Experiment gives Na2ZnSn2S6 (Fdd2) a band gap of 2.71 eV (orthorhombic). According to TASK, Na2ZnSn2S6 (space group Fdd2) (on the r2SCAN+rVV10 structure) has a calculated band-gap energy of 2.89 eV.
In experiments on Zn (P63/mmc), a = 2.66, c = 4.95 Å (hcp). According to r2SCAN+D4, hcp zinc (space group No. 194) has a lattice parameter a of 2.617 Å and a unit cell dimension c of 4.759 Å.
At the DFT-PBE level, sodium trititanate (space group No. 11) (remark: the highest of several in any direction) shows a wavenumber of the LO mode at the zone centre of 911 1/cm.
In experiments on RbYTe2O6 (Pnma), the volume is 17.90 Å³/atom (298 K, diffraction). At the revPBE+D3 level, RbYTe₂O₆ (space group No. 62) shows a V/N of 18.0 Å3/atom.
In the lab, AgYbGe (P-62m) shows an ordered moment of 1.62 μB (for Yb, neutron diffraction). According to optB86b-vdW, AgYbGe (space group No. 189) has an Yb spin moment of 0.00 μ_B.
At the DFT-r2SCAN level, cubic rubidium hexabromostannate shows a formation energy per atom of -1.40 eV per atom.
In the lab, BaZrO3 (Pm-3m) shows a band gap of 4.76 eV (cubic perovskite, UV-visible transmittance). According to HISS, cubic BaZrO3 (space group Pm-3m) (on the r2SCAN structure) has a calculated band-gap energy of 5.50 eV.
According to rev-vdW-DF2, Nb₂Cs₃AsSe₁₁ (space group No. 9) has a calculated direct band gap of 1.18 eV.
Experiment gives Y3Fe5O12 (Ia-3d) an electronic permittivity of 5 (garnet, approximate value). According to PBE+U, Y3Fe5O12 (space group Ia-3d) has an electronic part of the relative permittivity (εel) of 5.72.
Measurements on AgBr (Fm-3m) find a = 5.76 Å. According to r2SCANh, rock-salt AgBr (space group Fm-3m) has a lattice parameter a of 5.792 Å.
When YH2 (Fm-3m) is measured, the formation enthalpy is -225 kJ/mol. At the DFT-r2SCAN level, fcc yttrium dihydride shows a formation energy per atom of -0.80 eV per atom.
As measured, Cs2NaFeCl6 (Fm-3m) has a highest zone-centre phonon of 299.7 cm⁻¹ (single crystal, 110 K, polarised Raman scattering). At the optB88-vdW level, double perovskite cesium sodium iron chloride (remark: without LO-TO splitting) shows a highest Γ-point phonon frequency of 281 1/cm.
According to DD-RSH-CAM with spin-orbit coupling, In₂La₂BaS₇ (space group No. 55) (at the r2SCAN geometry) has a calculated band-gap energy of 2.56 eV.
Measurements on Li2Te (Fm-3m) find a formation enthalpy of -355.64 kJ/mol (298.15 K). At the rev-vdW-DF2 level, antifluorite lithium telluride (space group No. 225) shows a formation energy per atom of -1.06 eV per atom.
Experiment gives EuF2 (Fm-3m) a volume of 16.23 Å³/atom (diffraction). At the BEEF-vdW level, europium(II) fluoride (space group No. 225) shows a V/N of 17.6 Å3/atom.
At the B3LYP level, ilmenite-type manganese titanate (geometry optimized at the r²SCAN+U level) shows a calculated direct band gap of 3.77 eV.
When CeRu4P12 (Im-3) is measured, a = 8.042 Å (polycrystal, X-ray diffraction). At the revPBE level, CeRu4P12 (space group Im-3) shows a lattice parameter a of 8.115 Å.
Experimentally, LaN (Fm-3m) has a Debye temperature of 300 K (B1, calorimetric, computed per mole of metal atoms only, low-temperature specific heat). At the revTPSS level, B1 lanthanum nitride shows a compressional wave velocity vp of 5.67 km s⁻¹, a transverse sound velocity of 3.22 km s⁻¹ and a Debye characteristic temperature of 402 K.
When NaF (Fm-3m) is measured, a = 4.615 Å (rock salt, X-ray diffraction). According to PBE0, rock-salt NaF (space group Fm-3m) has a lattice parameter a of 4.636 Å.
According to PBE0, lithium trivanadate (space group No. 11) (remark: without LO-TO splitting) has a highest Γ-point phonon frequency of 1117 1/cm.
Experimentally, AgAlSe2 (I-42d) has a volume of 23.83 Å³/atom (diffraction). At the OFR2 level, chalcopyrite silver aluminum selenide (space group No. 122) shows a V/N of 24.1 Å3/atom.
According to DFT (LDA), skutterudite Os₄EuSb₁₂ has a formation energy per atom of -0.17 eV per atom.
Measurements on LaScO3 (Pnma) find a = 5.794, b = 8.095, c = 5.678 Å (295 K, on the paper's own axes). According to r2SCANh, perovskite lanthanum scandate has a lattice parameter a of 5.787 Å, a b-axis lattice constant of 8.084 Å and a unit cell dimension c of 5.668 Å.
Experiment gives CuSc (Pm-3m) a volume of 17.26 Å³/atom (diffraction). At the vdW-DF2 level, CsCl-type CuSc shows a V/N of 18.2 Å3/atom.